First-principles data

compound & symmetry & theory & result & experiment \\
\hline
Lu4RuAuAg2 & R-3m & PET-OMAD-S (machine-learned potential) & shear modulus (Hill average) 33.69 GPa; Young's modulus (Hill average) 90.45 GPa; elastic constant C11 144.3 GPa; elastic constant C12 75.66 GPa; elastic constant C13 68.05 GPa; elastic constant C33 149.1 GPa & - \\
cubic carbon & Fd-3m & PET-OMAD-S (machine-learned potential) & shear modulus (Hill average) 471.1 GPa; Young's modulus (Hill average) 1031 GPa; elastic constant C11 960.4 GPa; elastic constant C12 155.8 GPa; elastic constant C44 523.4 GPa; Poisson's ratio (Hill average) 0.095 & shear modulus 535 GPa (diamond), Young's modulus 1200 GPa (diamond, approximate value), C11 1076.4 GPa (cubic, 298 K), C12 125 GPa (diamond, 300 K), C44 577 GPa (cubic, single crystal), Poisson's ratio 0.07 (diamond, indenter) \\
NiCu2 & Fm-3m & optB86b-vdW & shear modulus (Hill average) 7.64 GPa; Young's modulus (Hill average) 22.46 GPa; elastic constant C11 129.6 GPa; elastic constant C12 122.6 GPa; elastic constant C44 12.86 GPa; Poisson's ratio (Hill average) 0.470 & - \\
zinc blende indium antimonide & F-43m & LDA & shear modulus (Hill average) 22.75 GPa; Young's modulus (Hill average) 58.67 GPa; elastic constant C11 66.81 GPa; elastic constant C12 36.28 GPa; elastic constant C44 29.72 GPa; Poisson's ratio (Hill average) 0.289 & shear modulus 22.1 GPa (isotropic average of measured elastic constants), Young's modulus 61.9 GPa (zincblende, isotropic polycrystal average), C11 67.2 GPa (zincblende, 298 K), C12 36.6 GPa (single crystal), C44 30.2 GPa (cubic, single crystal, 298 K), Poisson's ratio 0.298 (isotropic average of measured elastic constants) \\
hexagonal diamond silicon & P6_3/mmc & GGA-PBE & shear modulus (Hill average) 64.19 GPa; Young's modulus (Hill average) 154.9 GPa; elastic constant C11 183.9 GPa; elastic constant C12 46.37 GPa; elastic constant C13 30.78 GPa & Si (Fd-3m): shear modulus 66.6 GPa (isotropic aggregate from single-crystal data); Si (phase not stated): Young's modulus 160 GPa (membrane material) \\
monoclinic Al2PAs & Cm & GFN1-xTB (tight binding) & shear modulus (Hill average) 33.61 GPa; Young's modulus (Hill average) 86.69 GPa & - \\
trigonal LaScMn2O6 & P-3m1 & MACE-MPA-0 (machine-learned potential) & shear modulus (Hill average) 57.00 GPa; Young's modulus (Hill average) 151.3 GPa; elastic constant C11 200.5 GPa; elastic constant C12 112.8 GPa; elastic constant C13 117.8 GPa; elastic constant C33 221.4 GPa & - \\
monoclinic AlB3N3P & Cm & PET-OMat-S (machine-learned potential) & shear modulus (Hill average) 138.3 GPa; Young's modulus (Hill average) 341.3 GPa & - \\
rhombohedral CuGaHfTiO6 & R3 & SevenNet-l3i5 (machine-learned potential) & shear modulus (Hill average) 35.14 GPa; Young's modulus (Hill average) 97.68 GPa; elastic constant C11 267.9 GPa; elastic constant C12 150.0 GPa; elastic constant C13 83.74 GPa; elastic constant C33 197.1 GPa & - \\
α-strontium disilicide & - & GGA-PBE & shear modulus (Hill average) 29.77 GPa; Young's modulus (Hill average) 76.23 GPa; elastic constant C11 80.33 GPa; elastic constant C12 46.66 GPa; elastic constant C44 43.59 GPa; Poisson's ratio (Hill average) 0.281 & - \\
tetragonal tungsten trioxide & P4/nmm & PET-MAD-S 1.6 (machine-learned potential) & shear modulus (Hill average) 85.63 GPa; Young's modulus (Hill average) 215.0 GPa; elastic constant C11 308.7 GPa; elastic constant C12 168.6 GPa; elastic constant C13 82.66 GPa; elastic constant C33 156.9 GPa & - \\
Ag5CoSn2 & Pmm2 & MACE-MPA-0 (machine-learned potential) & shear modulus (Hill average) 20.45 GPa; Young's modulus (Hill average) 56.24 GPa; Poisson's ratio (Hill average) 0.375; longitudinal speed of sound in a polycrystal 3.288 km/s; transverse speed of sound in a polycrystal 1.472 km/s; elastic Debye temperature 187.3 K & - \\